Simulation summary

HgZn2Te3 in No. 9, (010)-oriented surface, 19.8 Å thick; HSE06; electron affinity χ: 3.87 eV
MgGa2Te4 in No. 166, ultrathin sheet, thickness 1 layer; HSE06+D3; electron affinity χ: 4.01 eV
AgZnGaTe3 in No. 8, (010)-oriented surface, 6.5 Å thick; AM05; electron affinity χ: 3.71 eV
BeCdSSe in No. 156, (11-20)-oriented surface, 13.3 Å thick; PBEsol; electron affinity χ: 3.73 eV
Ba2MgF6, thin (100)-oriented layer, approximately 8 Å thick, indexed in the ordered unit cell, with Br on the outermost F sites; PBEsol; electron affinity χ: 2.14 eV
hexagonal LaH3O3 in P63/m, (0001) surface, 3.8 Å film; PBEsol; electron affinity χ: 1.56 eV
copper aluminium diselenide in No. 160, (11-20)-oriented surface, 7.9 Å thick; PBEsol; electron affinity χ: 4.19 eV
strontium zinc oxide in No. 62, (100)-oriented surface, 8.7 Å thick; LDA (remark: doubtful: the cells may differ in a second way, such as a distortion that only some of them made, so their differences needn't come from the stated change); electron affinity χ: 3.55 eV
Cd2HgSeTe2 in No. 36, (010)-oriented surface, 3.9 Å thick; TM; electron affinity χ: 3.75 eV
SrZn2F6 in No. 12, (010)-oriented surface, 8.0 Å thick; N12; electron affinity χ: 2.62 eV
Pb4S2SeTe in No. 12, (100)-oriented surface, 7.0 Å thick; r2SCAN; electron affinity χ: 4.69 eV
LiCdBO3 in P-1, (001) surface, 5.5 Å film; BEEF-vdW; electron affinity χ: 3.27 eV
K2CN2 in C2/m, (100) surface, 8.1 Å film; r2SCAN; electron affinity χ: 0.89 eV
Cu2HgSiS3Se in No. 8, (010)-oriented surface, 15.5 Å thick; WC; electron affinity χ: 4.78 eV
ScCuOS in P4/nmm, (100) surface, 7.2 Å film; r²SCAN+D3(BJ)-ATM (remark: doubtful: the cells may differ in a second way, such as a distortion that only some of them made, so their differences needn't come from the stated change); electron affinity χ: 2.30 eV
YHOSe in No. 11, (100)-oriented surface, 10.3 Å thick; HISS; electron affinity χ: 2.45 eV
CsSnS3, (110) film, about 7 Å thick, with Te for the outermost S; HISS; electron affinity χ: 2.96 eV
MgCd3Te4 in Cm, (010) surface, 11.5 Å film; HSE06; electron affinity χ: 3.48 eV
BiNO4 in No. 39, ultrathin sheet, thickness 1 layer; r²SCAN+D3(BJ); electron affinity χ: 5.12 eV
HfSnPtS6 in No. 149, ultrathin sheet, thickness 1 layer; LDA; electron affinity χ: 5.23 eV
monoclinic Y2O3 in C2/m, (001) surface, 5.6 Å film; HISS; electron affinity χ: 1.39 eV; vs lab value: Y2O3 (Ia-3): electron affinity 1.84 eV
SrCu2SiS4 in No. 121, (100)-oriented surface, 9.2 Å thick; PBEsol; electron affinity χ: 3.55 eV
SrCaMgAsSb in Cmc21, (100) surface, 9.0 Å film; r2SCAN; electron affinity χ: 2.78 eV
Ca2WO5 in No. 5, (001)-oriented surface, 21.5 Å thick; LDA; electron affinity χ: 2.14 eV
Ca2Cu2AsSb in No. 187, (11-20)-oriented surface, 6.4 Å thick; PBEsol; electron affinity χ: 3.90 eV
AsSe2, ultrathin sheet; mBEEF; electron affinity χ: 4.20 eV
wurtzite-derived Mg2SbN3 in Cmc21, (110) surface, 15.4 Å film; r2SCAN; electron affinity χ: 4.05 eV
BeTl2GeTe4 in No. 121, (001)-oriented surface, 13.1 Å thick; PBEsol; electron affinity χ: 4.59 eV
manganese(II) fluorosulfate in No. 147, ultrathin sheet, thickness of 2 layers; r²SCAN+rVV10; electron affinity χ: 2.30 eV
Mg4ZnSe5 in No. 119, (100)-oriented surface, 8.3 Å thick; r2SCAN; electron affinity χ: 3.31 eV
Te2Se in P63mc, sheet, 2 layers; HSE06+D3(BJ) (remark: doubtful); electron affinity χ: 5.24 eV
3R-indium monoselenide, ultrathin sheet, thickness of 2 layers; r²SCAN+D3(BJ); electron affinity χ: 4.41 eV; vs lab value: InSe (layered, R3m): electron affinity 4.45 eV (few layers)